First-principles data

Within PBEsol+DMFT, hexagonal Ti-Cd compound Ti$_4$Cd$_3$ in P6/mmm is found to have a max. long-lived d moment (PM state) of 0.495 μ_B, a largest unscreened (instantaneous) d-shell local moment of 1.806 μ_B and a quasiparticle mass renormalization of 1.353.
Within PBEsol, V2Mn3 in I4/mmm is found to have an E$_{form}$ of -0.20 eV atom⁻¹.
Within PBEsol, rhombohedral GaAl$_3$P$_2$Bi$_2$ in R3m (-1.5% biaxial strain parallel to (0001)) is found to have an elastic strain energy of 3.673 meV atom⁻¹ and a mean biaxial stress (tension positive) of -1.620 GPa.
Within HSE06, monoclinic scandium aluminum indium oxide Sc$_2$AlInO$_6$ in P2$_1$/c is found to have a computed band-gap energy of 5.98 eV.
Within LDA, orthorhombic Mo-Ru-Ni compound Mo$_2$RuNi in Cmmm is found to have a density of states N(E) averaged over approximately E$_F$ ± 0.2 eV of 0.753 states/eV per atom and a ⟨v$_F$⟩ of 4.242 10⁵ m/s.
orthorhombic La-Pd-Au compound LaPd$_4$Au in Cmmm was studied in HSE06, where its E$_{form}$ equals -0.74 eV atom⁻¹.
rhombohedral zirconium molybdenum sulfide ZrMoS$_4$ in R3m was studied in r²SCAN+rVV10 (remark: doubtful: it includes the strain energy of another functional's geometry), where its E$_{form}$ equals -1.25 eV atom⁻¹.
orthorhombic ordered Si$_{0.5}$Ge$_{0.25}$Sn$_{0.25}$ in Fmm2 (+1% strain applied along the [001] axis) was studied in OFR2, where its elastic strain energy equals -0.199 meV atom⁻¹ and its uniaxial normal stress (compression negative) equals 0.918 GPa.
Within HISS, monoclinic Ag$_4$Tl$_2$KRbTe$_4$ in C2/m is found to have a volume of 32.1 Å³/atom.
Within MS0, TiIrZnAl in F-43m (-1% uniaxial strain along [111]) is found to have an elastic strain energy of 1.751 meV atom⁻¹ and a uniaxial normal stress (compression negative) of -3.321 GPa.
tetragonal Mn-Co-Pt compound MnCo$_5$Pt$_2$ in I4/mmm was studied in MS-B86bl, where its computed band-gap energy equals 0.00 eV.
Within PBEsol, tetragonal Mg-Zn-Y-Mn compound MgZn$_5$Y$_4$Mn$_2$ in I4mm is found to have a computed band-gap energy of 0.00 eV.
tetragonal rubidium chromium fluoride Rb$_2$CrF$_5$ in P4/mmm (+1.5% biaxial strain parallel to (001)) was studied in r2SCAN, where its highest phonon frequency at q = 0 for the cell used in the calculation equals 619.2 cm-1, its maximum site-projected spin moment equals 2.526 μ_B, its elastic strain energy equals 1.181 meV atom⁻¹ and its mean biaxial stress (tension positive) equals 0.658 GPa.
Within GAM, cubic Sc-Ru-Ni-Al compound ScRuNiAl in F-43m is found to have a volume of 14.5 Å³/atom.
Within PBEsol, zinc-blende MgSe in F-43m (at 0.5 GPa) is found to have a modulus of rigidity (Hill average) of 14.80 GPa, a Hill-averaged Young's modulus of 40.44 GPa, an elastic constant C$_{11}$ of 60.90 GPa, an elastic constant C$_{12}$ of 44.79 GPa and an elastic constant C$_{44}$ of 22.23 GPa.
tetragonal magnesium tantalum oxide MgTa$_2$O$_6$ in P4$_2$/mnm (-1.5% biaxial strain parallel to (001)) was studied in PBEsol, where its frequency of the lowest Γ-point optical mode (negative values denote imaginary frequencies) equals 34.01 cm-1, its mean electronic dielectric constant ε$_∞$ equals 5.158, its long-wavelength refractive index n$_∞$ averaged over polarisation directions equals 2.271 and its Δn (n$_e$ − n$_o$) equals 0.111. As measured, unstrained MgTa2O6 (P42/mnm) has a refractive index of 2.07 (in the basal plane, direct focusing in a polarizing microscope).
Rb2BaThS4 in P2/m (on the lattice of Rb2BaThSe4) was studied in r2SCAN, where its average nearest-neighbour interatomic distance equals 3.074 Å and its mean first-shell distance ⟨R⟩ for the S site equals 2.886 Å.
KLa2NbO6 in C2/m was studied in HSE06+BSE (remark: doubtful), where its ground-state direct-exciton binding energy equals 0.867 eV, its lowest bright exciton energy equals 4.484 eV and its refractive index n at 589 nm with electron-hole interaction equals 2.075.
Within PBEsol, KCd2InTe3Se in Cm (remark: doubtful: the cell and its end members may not have kept one structure) is found to have a mixing enthalpy with respect to I-42m KCd$_2$InSe$_4$ and I-42m KCd$_2$InTe$_4$ of -8.039 meV atom⁻¹.
CrB-type YGe (-0.8% biaxial strain parallel to (001)) was studied in r2SCAN, where its maximum first-shell bond length around germanium equals 3.187 Å and its (001) out-of-plane strain equals 0.499 %.
Within mBEEF, Be4MgSe4Te in Imm2 is found to have a volume of 19.8 Å³/atom.
tetragonal PbBaO$_3$ in I4/mcm (-2% biaxial strain parallel to (100)) was studied in PBE0, where its volume equals 15.1 Å³/atom. As measured, unstrained PbBaO3 (C2/m) has a volume of 15.47 Å³/atom (diffraction).
half-Heusler IrZrSb was studied in PBEsol, where its elastic constant C$_{44}$ equals 77.81 GPa, its Hill-averaged Poisson ratio equals 0.304, its v$_L$ (polycrystal) equals 4.942 km/s, its transverse elastic wave velocity in the polycrystal equals 2.624 km/s and its Θ$_D$ (elastic) equals 317.8 K. Measurements on it find a longitudinal speed of sound of 4.479 km/s (polycrystal, 97% dense, 295 K, ultrasonic measurement), a transverse speed of sound of 2.486 km/s (polycrystal, 97% dense, 295 K, ultrasonic measurement) and a Debye temperature of 297 K (polycrystal, 97% dense, from elastic constants, from ultrasonic sound speeds).
hexagonal mercury phosphide HgP$_2$ in P6$_3$/mmc (at 2 GPa) was studied in rVV10 (remark: without LO-TO splitting), where its highest optical phonon frequency at Γ equals 515 cm-1.